First-principles data

[PBEsol] cubic inverse perovskite Ca₃GeO: unit-cell parameter a = 4.676 Å, mass density = 3.391 g cm⁻³, average distance from each atom to its closest neighbor = 2.532 Å, mean Ge–neighbor distance (12 nearest neighbors) = 3.307 Å; vs observed: a = 4.728 Å (diffraction)
[PBEsol] MgO₃Zn₂ (I4̄m2, no. 119): unit-cell parameter a = 3.242 Å, lattice parameter c = 13.52 Å
[PBEsol] C₂NbSi (P3m1, no. 156), Zr substitutional on Nb (site 3 of 3), site fraction 1/9: unit-cell parameter a = 3.214 Å, lattice parameter c = 16.42 Å, mean distance between the dopant and its 4 nearest neighbours = 2.163 Å, per-atom volume change ΔV/V0 = 0.920 %
[PBEsol] zinc blende GeSi, Al substitutional on Si, site fraction 1/16: unit-cell parameter a = 5.551 Å, mean distance between the dopant and its 4 nearest neighbours = 2.447 Å, per-atom volume change ΔV/V0 = 0.614 %
[PBE+D3(BJ)] MoTe₈W₃ (Pm, no. 6), Bi substitutional on Te (site 6 of 8), dopant: Bi, 12.5%: unit-cell parameter a = 6.281 Å, lattice parameter b = 3.468 Å, lattice parameter c = 13.37 Å, mean distance between the dopant and its 3 nearest neighbours = 2.853 Å, per-atom volume change ΔV/V0 = -0.466 %
[PBE+D3(BJ)] CdI2-type hafnium disulphide, Sb substitutional on Hf, site fraction 1/9: unit-cell parameter a = 3.626 Å, lattice parameter c = 5.758 Å, mean distance between the dopant and its 6 nearest neighbours = 2.598 Å, per-atom volume change ΔV/V0 = 0.897 %
[r²SCAN] CdHg₂SeTe₂ (P3m1, no. 156): unit-cell parameter a = 4.551 Å, lattice parameter c = 11.13 Å
[PBEsol] S₃Sb₄SeTe₂, 2D form: unit-cell parameter a = 4.019 Å, lattice parameter b = 6.948 Å, thickness d from the bottommost to the topmost atom = 6.944 Å